PBE run on rutile CrO2 in P42/mnm, (001) surface, 7.2 Å film (remark: doubtful: the average over energy may be far from the value at the Fermi level itself, and can even change the other way) finished: spin polarisation near the Fermi level = 96.39 %
PBE run on La3GaBr3 in Pm-3m, S substituting for Br, 1 in 12 finished: substitution energy = -0.80 eV
PBEsol run on K2CdZnBi2 in P-6m2, (11-20) surface, 9.6 Å film finished: surface energy = 0.36 J/m2
HSE06@PBE run on Ag2GeS3 in Cmc21 finished: computed smallest direct gap = 1.526 eV [experiment: smallest direct gap = 2.13 eV (powder, UV-vis diffuse reflectance)]
PBEsol run on Co3NiPd4 in R-3m finished: magnetic moment = 0.96 μB/atom
rev-vdW-DF2 run on Ni2Cl3Br in C2/m, two-dimensional crystal, 2-layer stack finished: cleavage energy = 0.23 J/m2
LDA run on In2AlP3 in Cc, (010) surface, 18.2 Å film (remark: doubtful: it includes the strain energy of another functional's geometry) finished: surface energy = 0.96 J/m2
PBEsol+D3 run on LaAsTe (010) in Pnma, 6.2-Å-thick slab finished: electron affinity = 3.91 eV
r2SCAN+D3(BJ) run on GaAlN2 in P3m1 finished: volume = 10.8 Å³/atom
RPBE+D3 run on K4BePAs (11-20) in R3m, 11.3-Å-thick slab finished: electron affinity = 2.03 eV
r2SCAN run on monoclinic copper germanium sulfide finished: computed smallest direct gap = 0.350 eV [experiment: band gap = 1.59 eV (exciton photoluminescence)]
PBE0@PBE run on K4HgAsP in R3m finished: computed band gap = 2.16 eV